Calculated properties

Formula, Space group, Case, Functional, Remark, Result, lab value
TiSn2O6, P-31m, P-31m order with 33% unlike pairs, DFT (PBEsol), doubtful: a label or description may not fit the structure that was computed, energy relative to the P-31m order with 67% unlike pairs -60.45 meV/atom, -
Cd6Se5Te, P-3m1, -, PET-MAD-S 1.6 (machine-learned potential), -, volume 23.8 Å³ per atom, -
C6H5FN2, P-1, -, DFT (LDA), -, electron effective mass 3.52 electron masses, -
Li9NTe3, Pm-3m, -, HSEsol, -, calculated smallest direct gap 2.606 eV; median energy of the optical transitions 6.004 eV, -
NbMoAlC, P-3m1, -, PET-OMAD-S (machine-learned potential), -, formation energy -0.39 eV per atom, -
rhombohedral bismuth ferrite, R3c, -2% biaxial strain in the (11-20) plane, SevenNet-l3i5 (machine-learned potential), -, volume 12.6 Å³ per atom, "unstrained BiFeO3 (R3c): volume 12.46 Å³/atom (298 K, diffraction)"
WMoS3Se, -, "sheet, +2% uniaxial strain in its plane, at right angles to a shortest lattice vector, other dimensions held", revTPSS, -, electron effective mass 0.37 electron masses, -
ordered Zr0.5Ti0.5Ir2Cu, P4/mmm, at 2 GPa, DFT (r2SCAN), -, change in volume -0.793 %, -
Sc5FeAg4, P4/mmm, -, hybrid DFT (HSE06), -, calculated band gap 0.00 eV, -
BaIrGeO6, P312, -, DFT (PBEsol), doubtful, volume 14.5 Å³ per atom, -
ordered Cd0.25Zn0.75Se0.5Te0.5, R3m, -, DFT (r2SCAN), -, density of states within about 0.2 eV of the Fermi level 0.274 states/eV per atom, -
Cr2VNb2N5, P-1, C2/m order, DFT (r2SCAN), -, density of states within about 0.4 eV of the Fermi level 0.327 states/eV per atom; spin polarisation near the Fermi level 35.51 %; largest spin moment on one atom 2.495 μB, -